Calculated properties

| Formula | Space group | System | Method | Remark | Result | expt. |
|---|---|---|---|---|---|---|
| CuPt-ordered GaAs0.5Sb0.5 | R3m, #160 | Ge dopant on an As site, 1 out of 7 | PBEsol | - | a-axis lattice constant 4.151 Å; lattice parameter c 20.56 Å; average distance from the dopant site to its 4 nearest neighbors 2.452 Å; relative variation of the volume per atom -0.274 % | - |
| LuNaO2 | I4_1/amd, #141 | Pb dopant on a Na site, 1 out of 8 | PBE | - | a-axis lattice constant 4.555 Å; lattice parameter c 10.40 Å; average distance from the dopant site to its 4 nearest neighbors 2.436 Å; relative variation of the volume per atom 4.518 % | - |
| Ni2CoS4 | I4_1/amd, #141 | Ag dopant on a Co site, 1 out of 4 | PBE | - | a-axis lattice constant 6.713 Å; lattice parameter c 9.568 Å; average distance from the dopant site to its 4 nearest neighbors 2.414 Å; relative variation of the volume per atom 4.215 % | - |
| ordered CdS0.875Se0.125 | Cmmm, #65 | Br dopant on a S site (site 2 of 3), 1 out of 14 | r²SCAN | - | a-axis lattice constant 7.809 Å; b-axis length 22.12 Å; lattice parameter c 3.901 Å; average distance from the dopant site to its 6 nearest neighbors 2.902 Å; relative variation of the volume per atom 1.761 % | - |
| Ge2Bi2Se5 | P-3m1, #164 | - | r²SCAN+rVV10 | - | a-axis lattice constant 4.062 Å; lattice parameter c 16.33 Å; density 6.819 g/cm^3; mean distance to the closest neighbouring atom 2.827 Å; average layer-to-layer distance 16.33 Å | - |
| Hf4CN2 | Cmme, #67 | - | PBEsol | - | a-axis lattice constant 6.397 Å; b-axis length 9.104 Å; lattice parameter c 6.396 Å | - |
| InPd | - | (110) film, thickness t ≈ 14 Å | PBEsol | - | a-axis lattice constant 3.244 Å; b-axis length 4.588 Å; mean distance to the closest neighbouring atom 2.762 Å; out-of-plane distance between the outermost atoms 11.75 Å | - |
| ordered In0.8Al0.2As | I-4m2, #119 | Mg dopant on an In site (site 1 of 2), 25% Mg doping | PBEsol | - | a-axis lattice constant 4.169 Å; lattice parameter c 30.85 Å; average distance from the dopant site to its 4 nearest neighbors 2.638 Å; relative variation of the volume per atom -0.995 % | - |
| CaSrGe | Pnma, #62 | - | PBE | - | a-axis lattice constant 8.162 Å; b-axis length 4.977 Å; lattice parameter c 9.198 Å; density 3.562 g/cm^3; mean distance to the closest neighbouring atom 3.143 Å; minimum interatomic distance 3.066 Å | a = 8.124, b = 4.949, c = 9.184 Å (diffraction, on the paper's own axes) |
| SnCs2Br3I3 | Fmm2, #42 | Te dopant on a Br site (site 2 of 2), 1 out of 12 | PBE | - | a-axis lattice constant 11.48 Å; b-axis length 12.06 Å; lattice parameter c 11.62 Å; mean distance between the dopant and the closest atom 2.825 Å; relative variation of the volume per atom 0.444 % | - |
| Ga3P2Sb | Imm2 | - | PBE | - | a-axis lattice constant 4.056 Å; b-axis length 12.15 Å; lattice parameter c 5.731 Å; density 4.619 g/cm^3; mean distance to the closest neighbouring atom 2.428 Å; minimum interatomic distance 2.390 Å | - |
| PdPtS2 | Pmmm | - | PBE | - | a-axis lattice constant 3.534 Å; b-axis length 6.125 Å; lattice parameter c 10.61 Å | - |
| Ga2NAs | P3m1, #156 | - | PBE | - | a-axis lattice constant 3.625 Å; lattice parameter c 6.099 Å; density 5.464 g/cm^3; mean distance to the closest neighbouring atom 2.116 Å; average distance from N to its 4 nearest neighbors 2.109 Å | - |
| Mn3Cd2Te5 | Cm, #8 | Sb dopant on a Te site (site 4 of 5), 1 out of 15 | PBEsol | not the ground state | a-axis lattice constant 7.781 Å; b-axis length 4.496 Å; lattice parameter c 18.25 Å; average distance from the dopant site to its 4 nearest neighbors 2.679 Å; relative variation of the volume per atom -0.974 % | - |
| VMoTe4 | P-6m2, #187 | Sb dopant on a Te site (next to 3 Mo), 6.25% Sb doping | rev-vdW-DF2 | - | a-axis lattice constant 3.570 Å; lattice parameter c 13.51 Å; average distance from the dopant site to its 3 nearest neighbors 2.761 Å; relative variation of the volume per atom -1.345 % | - |
| gallium(III) arsenide (GaAs) | - | Sn dopant on an As site, 1 out of 16 | PBEsol | - | a-axis lattice constant 5.717 Å; average distance from the dopant site to its 4 nearest neighbors 2.564 Å; relative variation of the volume per atom 1.462 % | - |
| SiO2 | R32 | - | PBE | - | a-axis lattice constant 8.045 Å; lattice parameter c 7.901 Å; density 2.028 g/cm^3; mean distance to the closest neighbouring atom 1.629 Å; minimum interatomic distance 1.624 Å | SiO2 (hexagonal): density = 2650 kg/m³ (298 K) |
| ordered Sc0.75In0.25N | R-3m, #166 | - | PBEsol | - | a-axis lattice constant 3.203 Å; lattice parameter c 31.05 Å | - |
| A15 trivanadium silicide | Pm-3n, #223 | - | PBEsol | - | a-axis lattice constant 4.649 Å | a = 4.718 Å (beta-tungsten type, single crystal, cubic phase, low temperature above 21 K transformation, x-ray diffraction) |
| NiCdO2 | R-3m, #166 | - | PBE | - | a-axis lattice constant 3.171 Å; lattice parameter c 15.65 Å | - |
| Zn4Cd4Se3Te5 | Pm, #6 | - | r²SCAN | - | a-axis lattice constant 7.589 Å; b-axis length 4.357 Å; lattice parameter c 14.42 Å; density 5.607 g/cm^3; mean distance to the closest neighbouring atom 2.591 Å; lattice parameter β (conventional cell) 99.75 degrees | - |
| Cu5Pt | P-3m1, #164 | Fe dopant on a Cu site (site 3 of 3), 20% Fe doping | PBEsol | - | a-axis lattice constant 2.573 Å; lattice parameter c 12.45 Å; average distance from the dopant site to its 12 nearest neighbors 2.528 Å; relative variation of the volume per atom -1.931 % | - |
| magnesium metasilicate (MgSiO3) | C2/m, #12 | N dopant on an O site (site 3 of 3), 1 out of 18 | PBEsol | - | a-axis lattice constant 12.51 Å; b-axis length 2.906 Å; lattice parameter c 5.638 Å; mean distance between the dopant and the closest atom 1.680 Å; relative variation of the volume per atom 0.700 % | - |
| SnLiSr | P6_3/mmc, #194 | In dopant on a Sn site, 8.33% In doping | PBEsol | - | a-axis lattice constant 5.073 Å; lattice parameter c 14.80 Å; average distance from the dopant site to its 3 nearest neighbors 2.964 Å; relative variation of the volume per atom 0.305 % | - |